* TiNbSi4 in Amm2: MACE-MPA-0 (machine-learned potential) V/N 14.6 Å^3/atom
* ZrHf2NbN4 in Cmmm, +2.4% uniaxial strain along [010]: DFT-PBEsol first-shell Hf bond distance (max.) 2.295 angstrom, strain averaged over the two transverse directions -0.344 %
* HfTi3O8 in C222, +1.5% uniaxial strain along [100]: DFT-PBEsol strain energy E_s 1.276 meV atom⁻¹, σ (uniaxial, tension positive) 2.364 GPa
* CuZr in Pm-3m, -1.5% biaxial strain in the (111) plane: EAM (force field) strain energy E_s 6.163 meV atom⁻¹, average in-plane stress (σ_xx + σ_yy)/2 (tensile > 0) -4.052 GPa
* CsRbCl2 in P4/mmm, biaxially strained by +2% in the (001) plane: DFT-PBE strain energy E_s 2.814 meV atom⁻¹, average in-plane stress (σ_xx + σ_yy)/2 (tensile > 0) 0.728 GPa
* W2Mo2Se3Te5 in P3m1, [0001] axis strained by +2%, remaining dimensions unchanged: DFT (LDA) calculated lowest direct bandgap 0.437 eV
* HfAuGa in P-6m2, +1.5% biaxial strain in the (0001) plane: vdW-DF-C09 calculated bandgap energy 0.00 eV
* fergusonite lutetium tantalate in C2/c: DFT-r2SCAN total energy with respect to the P2/c structure 3.64 meV atom⁻¹
* MgZn7O8 in C2/m: DFT-PBEsol minimum distance from Mg to its nearest neighbors 2.110 angstrom, first-shell Mg bond distance (max.) 2.115 angstrom
* Au2PbS3 in Cc, +0.5% [010] uniaxial strain: optB86b-vdW direction-averaged hole mass m_h (harmonic mean) 0.385 mₑ
* MgMnTe2 in P-4m2, [001] axis strained by +2.4%, remaining dimensions unchanged: DFT-PBE maximum phonon frequency at Γ (simulation cell) 245.7 cm⁻¹, maximum local spin moment 4.205 μ_B, strain energy E_s 2.654 meV atom⁻¹, σ (uniaxial, tension positive) 1.080 GPa
* SnGeO4 in P-421m: DFT-HSE06 calculated bandgap energy 2.39 eV
* V6PN2 in P-31m: DFT-PBEsol (remark: without LO-TO splitting) highest-frequency Γ mode without LO–TO splitting 654 cm⁻¹
* Sn4CdS3Te2 in R3m: PET-OMat-S (machine-learned potential) (remark: without LO-TO splitting) highest-frequency Γ mode without LO–TO splitting 211 cm⁻¹
* trigonal tellurium: DFT-PBE (remark: without LO-TO splitting) highest-frequency Γ mode without LO–TO splitting 130 cm⁻¹; vs measured: highest zone-centre phonon = 141 cm⁻¹ (Raman at room temperature)
* In6Ga2Te7S in Amm2, +1% [100] uniaxial strain: PET-OMat-S (machine-learned potential) strain energy E_s 0.445 meV atom⁻¹, σ (uniaxial, tension positive) 0.449 GPa
* chalcopyrite-type zinc tin antimonide, -0.8% [001] uniaxial strain: DFT-PBEsol frequency of the lowest Γ-point optical mode (negative values denote imaginary frequencies) 42.43 cm⁻¹
* WPI, sheet, on the lattice of WPBr: DFT-r2SCAN calculated lowest direct bandgap 0.408 eV
* AlBNP in P3m1: DFT-PBE bulk modulus K 164 GPa
* Ga2NSb in P-4m2: DFT (LDA) V/N 18.1 Å^3/atom
* Al4NPAs2 in Cm, biaxially strained by +1.5% in the (001) plane: GFN1-xTB (tight binding) strain energy E_s 2.855 meV atom⁻¹, average in-plane stress (σ_xx + σ_yy)/2 (tensile > 0) 1.589 GPa
* Mg2SnBr6, ultrathin sheet: HSE06@PBE IP 6.71 eV
* SnGeSi2O8 in Cmm2: DFT-PBEsol V/N 9.2 Å^3/atom
* PdP2 (palladium diphosphide) in C2/c: DFT-PBE electron effective mass m* 0.17 mₑ
* BiVTe4 in P-6m2: r2SCAN+rVV10 calculated bandgap energy 0.00 eV
* GeSi11 in R3: PET-OMat-S (machine-learned potential) formation enthalpy 0.01 eV atom⁻¹
* WTiSi2 in Pmc2_1: PET-OMat-S (machine-learned potential) frequency of the lowest Γ-point optical mode (negative values denote imaginary frequencies) 100.8 cm⁻¹
* cubic perovskite barium titanium oxide, biaxially strained by +3% in the (001) plane: DFT-PBEsol electron effective mass m* 0.61 mₑ; vs measured: unstrained BaTiO3 (phase not stated): electron mass = 10 m_e (smallest effective mass, slightly oxygen-deficient)
* In2Ga3P5 in R3m, pressure: 4 GPa: GFN1-xTB (tight binding) (remark: without LO-TO splitting) highest-frequency Γ mode without LO–TO splitting 409 cm⁻¹
* NbP (niobium phosphide) in I4_1md: RPBE G_VRH 104.6 GPa, Young's modulus (Voigt–Reuss–Hill average) 262.8 GPa, second-order elastic constant C11 313.3 GPa, second-order elastic constant C12 144.1 GPa, second-order elastic constant C13 117.1 GPa, second-order elastic constant C33 252.5 GPa; vs measured: C11 = 350 GPa (tetragonal non-centrosymmetric, single crystal, 77 K, ultrasound pulse-echo), C33 = 270 GPa (tetragonal non-centrosymmetric, single crystal, 77 K, ultrasound pulse-echo)
* W2AuAl5 in P4/mmm: DFT (LDA) V/N 15.0 Å^3/atom
* barium monoferrite (BaFe2S4) in I4/m, +2.4% biaxial strain in the (001) plane, other dimensions held: DFT-r2SCAN direction-averaged hole mass m_h (harmonic mean) 2.243 mₑ, maximum local spin moment 3.274 μ_B, average in-plane stress (σ_xx + σ_yy)/2 (tensile > 0) 1.657 GPa